Computed values

compound, symmetry, system, method, remark, ionization potential (IP) [eV], measured
Pb2SnSe3, P-3m1, "(11-20) surface, 8.5 Å film", HSE06, -, 4.77, -
MoCrO5S, Pm, "free-standing 2D crystal, 2-layer-thick film", r2SCAN+rVV10, doubtful, 8.06, -
chalcopyrite CuAlS2, I-42d, "(110) surface plane, film 7.6 angstroms in thickness", HSEsol, -, 6.48, -
SnPtS4, P2/m, "sheet, 2 layers", LDA, -, 6.12, -
antifluorite Mg2Ge, Fm-3m, "(111) surface, 11.0 Å film", HSE06@PBE, -, 3.51, -
Al3PAs2, P3m1, "(11-20) surface plane, film 7.9 angstroms in thickness", GGA-PBE, -, 5.59, -
AlP, -, "film, in (110) orientation,, ~8 Å thick, outermost P replaced by N", r2SCAN+D4, -, 5.13, -
GeSnSSe, R3m, "(11-20) surface plane, film 8.0 angstroms in thickness", r²SCAN, -, 4.99, -
Ba2LaTaO6, C2/m, "(010) surface, 12.1 Å film", GGA-PBE, -, 4.52, -
Sb2S3, R-3m, "sheet, 2 layers", PBE+D3, -, 5.61, -
GeP, C2/m, "sheet, 1 layer", revPBE+D3(BJ), doubtful: the result may owe much to the strain of another method's geometry, 5.56, -
Ga2AlAs3, Imm2, "(010) surface, 18.1 Å film", HSE06@PBE, -, 5.44, -
SiGe, Iba2, "(100) surface, 6.8 Å film, hydrogen-capped", LDA, -, 4.40, -
Cu2InAlO4, P-3m1, "(11-20) surface, 7.7 Å film", LDA, -, 4.91, -
KAgSb2S4, C2, "(100) surface plane, film 17.1 angstroms in thickness", r²SCAN, -, 5.15, -
Pt2SSe3, Pm, "free-standing 2D crystal, 1L", optB88-vdW, doubtful, 5.79, -
LiNbO3-type ZnTiO3, R3c, "(11-20) surface, 7.7 Å film", GGA-PBE, -, 7.01, -
chalcopyrite ZnSnP2, I-42d, "(110) surface plane, film 7.9 angstroms in thickness", HSE06@PBE, -, 5.60, ZnSnP2 (I-42d): ionisation energy = 5.2 eV
SnSi5, Imm2, "(010) surface plane, d_slab = 17.8 Å, hydrogen termination", GGA-PBE, -, 4.29, -
Ge2SSe, Pmc21, "free-standing 2D crystal, 2-layer-thick film", SCAN, doubtful, 4.91, "Ge2SSe (alloy, Pnma): ionisation energy = 5.6 eV (XPS)"
orthorhombic MgGeN2, Pna21, "(100) surface plane, film 8.2 angstroms in thickness", LDA, -, 5.12, -
Mg2CaCl6, C2/m, "free-standing 2D crystal, 2-layer-thick film", r2SCAN+D3(BJ), -, 8.47, -
Be3ZnS2Te2, R3m, "(11-20) surface plane, film 3.8 angstroms in thickness", r²SCAN, -, 6.24, -
BCT-ZnO, -, "(100) surface plane, film 11.0 angstroms in thickness", GGA-PBE, -, 5.64, ZnO (P63mc): ionisation energy = 8 eV (approximate)